DFT results

Compound	Space group	Functional	Average volume per atom [A^3/atom]	experimental value
RhPt3	I4/mmm	r2SCAN	15.0	-
ordered Hf0.5Ti0.5C	R-3m	r2SCAN	11.3	-
LuPt	Pnma	r2SCAN	20.8	-
gallium(III) telluride	Cc	r2SCAN+rVV10	31.2	-
AgGaTeSe	I212121	r2SCAN	27.7	-
olivine cadmium orthogermanate	-	r2SCAN+rVV10	13.6	volume 13.54 Å³/atom (diffraction)
TbWB4	Pbam	r2SCAN	10.6	-
Fe4Ti2O9	P1	r2SCAN	10.2	-